Calculated properties

HSE gives CsCl-type TlBr (Pm-3m, #221) a computed minimum direct band gap of 2.67 eV. When it is measured, the smallest direct gap is 3.05 eV (optical).

HSE06+D3 gives Ba2TbNbO6 (I4/m, #87) (remark: 4f levels left out) a computed minimum direct band gap of 4.74 eV.

CAM-B3LYP predicts that K2CuIn3Se6 (C2/c, #15) (on the r2SCAN+rVV10 structure) has a computed minimum direct band gap of 4.38 eV.

optB88-vdW gives Bi6Cu3S10I (Pnma, #62) a computed minimum direct band gap of 0.58 eV.

G₀W₀@r²SCAN, plus r²SCAN's shift by spin-orbit coupling predicts that alpha-Cs3Sb2Cl9 (P321, #150) (on the r2SCAN+rVV10 structure) has a computed minimum direct band gap of 3.80 eV. Experiment gives Cs3Sb2Cl9 (orthorhombic beta phase, Pnma) an optical gap of 2.86 eV (UV-vis absorption).

G₀W₀@r²SCAN, plus r²SCAN's shift by spin-orbit coupling predicts that CaMg2Bi2 (P-3m1, #164) (on the r2SCAN+rVV10 structure) has a computed minimum direct band gap of 0.94 eV.

r²SCAN0 predicts that erlichmanite (OsS2) (on the r2SCAN structure) has a computed minimum direct band gap of 1.91 eV.

LAK gives alpha-SrSiO3 a computed minimum direct band gap of 5.20 eV.